PBEsol predicts that monoclinic MoAg in P21/m has a phonon-limited resistivity at 300 K of 16.3 μΩ cm.

PBEsol gives Ba2SrWO6 in I4/m a static dielectric constant of 28.4.

AK13 predicts that trigonal ZrHf2S2Se4 in P-3m1 has a mean electronic relative permittivity of 8.089 and a long-wavelength refractive index (mean over directions) of 2.844.

PET-OMat-S (machine-learned potential) gives hexagonal Ta4Cr3 in P6/mmm (+3.6% uniaxial strain along [0001]) a lowest optical phonon at the zone centre (negative if imaginary) of 81.03 cm⁻¹.

r2SCAN gives tetragonal MgPdZn2 in I4/mmm (remark: without LO-TO splitting) a highest zone-center phonon of 281 cm⁻¹.

SevenNet-l3i5 (machine-learned potential) gives orthorhombic Ca2Cu2SbAs in Imma a shear modulus (Hill average) of 19.53 GPa, a Young's modulus (Hill average) of 51.12 GPa, a highest zone-centre vibration of the computed cell of 184.7 cm⁻¹, an energy of mixing from CaCuAs and CaCuSb in the P4/nmm structure of 23.65 meV/atom, a Poisson's ratio (Hill average) of 0.309 and a longitudinal speed of sound in a polycrystal of 3.693 km/s.

EAM (force field) predicts that hexagonal AlCu in P6/mmm (+2.4% uniaxial strain along [1-100], other dimensions held) has a lowest optical phonon at the zone centre (negative if imaginary) of 70.72 cm⁻¹.

PET-OMat-S (machine-learned potential) gives trigonal Ti3Pt3Ge2Si in P3m1 a formation energy of -0.90 eV per atom.

LDA predicts that SnGeSe4 in P-42c (remark: doubtful: the gap is so narrow that the bands may be crossed or inverted) has a theoretical band gap of 0.08 eV.

HSE06 gives TaRuCo in P63/mmc (-1.5% uniaxial strain along [0001]) a theoretical band gap of 0.00 eV.

rVV10 predicts that Ga2Sb2Te5Se in Cm has a volume of 33.6 Å³ per atom.

PBEsol gives monoclinic Pd2AuCu2 in C2/m a volume of 13.9 Å³ per atom.

rVV10 predicts that trigonal Ti4STe7 in P3m1 (on the lattice of Mo4STe7) (remark: without LO-TO splitting) has a highest zone-center phonon of 347 cm⁻¹.

HSE06 gives tetragonal Ta2Pd in P4/nmm a volume of 16.9 Å³ per atom.

PBEsol predicts that ZrNbVN3 in Cm has a lowest optical phonon at the zone centre (negative if imaginary) of 202.7 cm⁻¹, an electron-phonon coupling constant λ of 0.275 and an electrons' mean free path at 300 K of 5.059 nm.

LDA gives V2NiSi2 in Immm a density of states within about 0.2 eV of the Fermi level of 0.513 states/eV per atom.

r2SCAN+D3(BJ)-ATM predicts that CuS in P63mc (+2.4% biaxial strain in the (0001) plane, other dimensions held) has a density of states within about 0.4 eV of the Fermi level of 0.815 states/eV per atom, an energy relative to the unstrained cell of 12.16 meV/atom and a mean in-plane stress, positive in tension of 4.465 GPa.

LDA predicts that tetragonal AgIn2PS2 in I-4m2 has a volume of 24.0 Å³ per atom.

PBEsol gives tetragonal CuSc2InN in P4/mmm a formation energy of -0.78 eV per atom.

PET-OMat-S (machine-learned potential) predicts that orthorhombic RhPt2Zn in Cmmm (-4.5% biaxial strain in the (001) plane, other dimensions held) has an energy relative to the unstrained cell of 106.9 meV/atom and a mean in-plane stress, positive in tension of -29.56 GPa.

PBEsol predicts that rhombohedral Ga7NP3As3 in R3m has a shear modulus (Hill average) of 42.23 GPa, a Young's modulus (Hill average) of 108.0 GPa, an elastic constant C11 of 136.9 GPa, an elastic constant C12 of 61.88 GPa, an elastic constant C13 of 41.75 GPa and an elastic constant C33 of 170.7 GPa.

r2SCAN+rVV10 predicts that triclinic ZnTlAlSeS2Te in P1 has a volume of 25.7 Å³ per atom.

LDA predicts that orthorhombic HfPbO4 in Pmmm (on the lattice of HfSnO4) has a theoretical smallest direct gap of 0.910 eV.

LDA gives tetragonal KN3 in P4/mmm a volume of 15.6 Å³ per atom. As measured, KN3 (I4/mcm) has a volume of 16.62 Å³/atom (diffraction).